Task: estimate the r2SCAN+rVV10 result for HfMoSe3Te (P3m1) (remark: without LO-TO splitting).
Answer: highest zone-center phonon 329 cm-1

Q: What does DFT (PBEsol) give for PdPt2Co (P4/mmm, No. 123)?
A: The density of states within about 0.2 eV of the Fermi level is 1.008 states/eV per atom, the mean Fermi velocity is 4.047 10⁵ m/s, the spin polarisation near the Fermi level is -26.26 %, the shear modulus (Hill average) is 105.5 GPa, the Young's modulus (Hill average) is 277.3 GPa and the elastic constant C11 is 456.6 GPa.

Task: estimate the r2SCAN+D3(BJ) result for 3R-molybdenum disulfide (under +2.4% shear between [1-100] and [0001]) (remark: without LO-TO splitting).
Answer: highest zone-center phonon 471 cm-1
In the lab, unstrained MoS2 (P63/mmc) shows a highest zone-centre phonon of 470 cm⁻¹ (300 K, infrared reflectivity).

Q: What does DFT (LDA) give for ordered Mg0.5Hg0.5Se (Pmn21, No. 31)?
A: The volume is 24.4 Å³/atom.

Q: What does PET-OMAD-S (machine-learned potential) give for ordered AgGa0.5Al0.5S2 (I-4, No. 82)?
A: The bulk modulus is 70 GPa.

Task: estimate the DFT (LDA) result for Ba2AuN (R-3m) (remark: doubtful).
Answer: hole mass (harmonic mean over directions) 0.504 m_e

Q: What does DFT (LDA) give for PtTa3Hf2 (R-3m, No. 166) (lattice parameters set to Hf2V3Pt values)?
A: The density of states within about 0.2 eV of the Fermi level is 0.611 states/eV per atom.

Task: estimate the PET-MAD-S 1.6 (machine-learned potential) result for BiAgLiNa (F-43m, No. 216).
Answer: bulk modulus 38 GPa

Q: What does DFT (PBEsol) give for ordered Sn0.25Si0.25Ge0.5 (P3m1, No. 156) (+1% (0001) biaxial strain)?
A: The volume is 25.1 Å³/atom.

Q: What does WC give for CdCa3O4 (Pmmm, No. 47)?
A: The theoretical band gap is 2.13 eV.

Task: estimate the DFT (r2SCAN) result for SrCu3SO3 (Pm).
Answer: volume 15.9 Å³/atom

Q: What does vdW-DF-cx give for MoAs (P-6m2) (remark: without LO-TO splitting)?
A: The highest zone-center phonon is 293 cm-1.